Simulation summary

RbCu₂VS₄ (rubidium copper vanadium sulfide) (Ama2)
functional: PBE+D3
lattice constant a: 7.263 Å
lattice constant b: 17.996 Å
lattice constant c: 5.354 Å
experimental value: a = 7.382, b = 18.187, c = 5.413 Å (293 K, diffraction, on the paper's own axes)

KH (Fm-3m)
functional: AM05
lattice constant a: 5.684 Å
experimental value: a = 5.7 Å (B1)

CuLa₃O₂S₃ (Pnma)
functional: rVV10
lattice constant a: 14.179 Å
lattice constant b: 3.968 Å
lattice constant c: 12.650 Å
experimental value: a = 14.032, b = 3.934, c = 12.521 Å (diffraction, on the paper's own axes)

PbCrO4 (P21/c)
functional: revPBE+D3
remark: D3 may have made this false
lattice constant a: 6.877 Å
lattice constant b: 7.508 Å
lattice constant c: 8.831 Å
cell angle β: 127.74 degrees
experimental value: b = 7.438 Å (single crystal, single-crystal X-ray diffraction, on the paper's own axes)

Fe₂As (iron arsenide) (P4/nmm)
functional: revPBE+D3
lattice constant a: 3.530 Å
lattice constant c: 5.846 Å
experimental value: a = 3.634, c = 5.985 Å (Cu2Sb type)

intermetallic Pd₂In₃ (P-3m1)
functional: vdW-DF3-opt2
lattice constant a: 4.558 Å
lattice constant c: 5.583 Å
experimental value: a = 4.537, c = 5.508 Å

U₃Si (uranium silicide) (I4/mcm)
functional: PBEsol
lattice constant a: 5.909 Å
lattice constant c: 8.423 Å
experimental value: a = 6.033, c = 8.691 Å (tetragonal, X-ray diffraction)

CeClMoO₄ (Pc)
functional: r2SCAN
lattice constant a: 9.573 Å
lattice constant b: 5.834 Å
lattice constant c: 7.898 Å
cell angle β: 90.04 degrees